EAM (force field) gives ordered W₀.₅Mo₀.₅ in P4/mmm, tetragonal a mean atomic volume of 16 Å³/atom.
GGA-PBE gives S1 Zn1 in P3m1, trigonal a mean atomic volume of 20 Å³/atom. In experiments on S1 Zn1 (4-layer polytype, P63mc), the volume is 19.81 Å³/atom (diffraction).
GGA-PBE predicts that Fe3 Ge1 Zr2 in P6₃/mmc, hexagonal (+1% strain applied along the [0001] axis) has a mean atomic volume of 15 Å³/atom.
MACE-MPA-0 (machine-learned potential) predicts that Li2 Mo1 O4 Zr1 in P6̄m2, hexagonal (-1.5% (0001) biaxial strain) has a strain energy E_s of 4.984 meV atom⁻¹ and a mean in-plane stress σ_∥ (positive = tensile) of -4.987 GPa.
Tersoff (force field) gives zinc-blende Si₀.₅Ge₀.₅ (sheared by +2.25% between the [110] and [001] axes) a strain energy E_s of 2.340 meV atom⁻¹ and a σ_shear of 1.565 GPa.
RPBE predicts that HfZrO4 in R-3m has a calculated minimum direct band gap of 3.752 eV.
PBE+D3(BJ) gives MgSO in R3 a formation energy from the elements of -1.6 eV/atom.
DFT-LDA gives Bi2 Ge1 Se2 Te2 in Imm2, orthorhombic a formation energy from the elements of -0.1 eV/atom.
GGA-PBEsol gives KSnPBr2 in P-6m2 a compression modulus of 27 GPa.
GGA-PBE gives Li2Na3Ag3Se4 in Cm a formation energy from the elements of -0.7 eV/atom.
PET-OMat-S (machine-learned potential) predicts that NaTaN2 in R-3m has a mean atomic volume of 12 Å³/atom.
DFT-LDA gives N2 Pb1 Zr1 in P3m1, trigonal (under an applied pressure of 3 GPa) a mean atomic volume of 18 Å³/atom.